First-principles data

Q: What does r2SCAN-L give for Bi6Cu3S10I (Pnma)?
A: The a is 17.632 Å, the lattice constant b is 4.009 Å and the c is 27.535 Å.
Experiment gives Bi6Cu3S10I (Pnma) a = 17.476, b = 4.008, c = 27.391 Å (296 K, diffraction, on the paper's own axes).

Task: estimate the r²SCAN result for scacchite (MnCl2) (R-3m).
Answer: a 3.687 Å and c 18.157 Å
In the lab, MnCl2 (R-3m) shows a = 3.69, c = 17.52 Å (scacchite, X-ray powder diffraction).